DFT results

## CdSbP in I212121
SevenNet-l3i5 (machine-learned potential) results
V/N: 28 Å^3/atom

## CsAgSnCl6 in P312, strained +4.5% in shear between [11-20] and [1-100]
HSE06 results
calculated minimum direct energy gap: 3.306 eV

## NaLiIn2O4 in I-4
MACE-MPA-0 (machine-learned potential) results
V/N: 15 Å^3/atom

## Cu3Ge in Pm-3m
SCAN+rVV10 results
density of states N(E) averaged over approximately E_F ± 0.2 eV: 0.298 states/eV per atom
average Fermi velocity: 10.22 10⁵ m/s

## Lu4S3O4 in Amm2
optB86b-vdW results
remark: doubtful: it includes the strain energy of another functional's geometry
formation energy per atom: -3.0 eV per atom

## Zr2Zn in I4/mmm
PBEsol results
V/N: 20 Å^3/atom

## Cu2B2S3Se in C2
PET-OMat-S (machine-learned potential) results
remark: without LO-TO splitting
highest optical phonon frequency at Γ: 631 cm^-1

## Cu7Ag in Fm-3m
PBEsol results
density of states N(E) averaged over approximately E_F ± 0.2 eV: 0.317 states/eV per atom
G_VRH: 59.72 GPa
E_VRH: 159.2 GPa
elastic stiffness c11: 201.1 GPa
elastic stiffness c12: 137.8 GPa
elastic stiffness c44: 91.27 GPa

## Sc2AuGa3 in P3m1
HSE06 results
density of states N(E) averaged over approximately E_F ± 0.2 eV: 0.178 states/eV per atom
G_VRH: 61.33 GPa
E_VRH: 151.6 GPa
elastic stiffness c11: 191.4 GPa
elastic stiffness c12: 85.43 GPa
elastic stiffness c13: 45.01 GPa

## BeZnGe2N4 in I-4
PBEsol results
total (electronic + ionic) dielectric constant: 10

## Sr2CdAgIn2 in Cm
r2SCAN results
density of states N(E) averaged over approximately E_F ± 0.4 eV: 0.396 states/eV per atom
highest zone-center phonon frequency of the computed cell: 149.6 cm^-1
ΔE_mix vs. Imm2 SrAgIn and Imm2 SrCdIn: -5.502 meV/atom

## hcp Cd in P63/mmc, under an applied pressure of 3 GPa
SOGGA results
ρλ perpendicular to the c-axis: 12.54 10⁻¹⁶ Ω m²
ρ × λ parallel to the c axis: 9.858 10⁻¹⁶ Ω m²

## Cs2K2OAt2 in I4/mmm
LDA results
highest zone-center phonon frequency of the computed cell: 278.8 cm^-1

## Nb2IrPt5 in I4/mmm, -2% strain applied along the [100] axis
optB88-vdW results
density of states N(E) averaged over approximately E_F ± 0.2 eV: 0.958 states/eV per atom

## Ba2CuSe3 in Immm
r²SCAN+D4 results
calculated energy gap: 0.0 eV

## ZrGeO4 in I41/a
HSE06 results
remark: without LO-TO splitting
highest optical phonon frequency at Γ: 807 cm^-1
experimental value: highest zone-centre phonon 802 cm⁻¹ (powder, Raman spectroscopy)

## CdMg2S2Se in Cmc21
EV93 results
hole conductivity effective mass (directional harmonic mean): 0.792 m_0

## LaYZn2In2 in P-3m1
r2SCAN results
V/N: 24 Å^3/atom

## SrIrCuZn in R3m
HSE06 results
V/N: 21 Å^3/atom

## Co4AgRuAl4 in P2/m
HSEsol results
remark: doubtful
V/N: 13 Å^3/atom

## KZnP in P4/nmm
r2SCAN results
direction-averaged lattice contribution to the thermal conductivity at 300 K: 3.876 W/(m·K)
directionally averaged lattice thermal conductivity at 300 K without isotope scattering: 3.925 W/(m·K)

## Ru2Al3 in I4/mmm
r2SCAN results
unit cell dimension a: 3.078 Å
cell length c: 14.27 Å
crystallographic density D_x: 6.954 g/cm³
mean distance to the closest neighbouring atom: 2.540 Å
smallest first-neighbour distance of aluminum: 2.512 Å
largest Al–ligand distance in the first coordination shell: 3.078 Å

## Rb5NaSOTe in P4mm
SevenNet-l3i5 (machine-learned potential) results
V/N: 43 Å^3/atom

## SeOF2 in Pca21, under an applied pressure of 4 GPa
GW (G0W0 from r²SCAN) results
calculated energy gap: 6.1 eV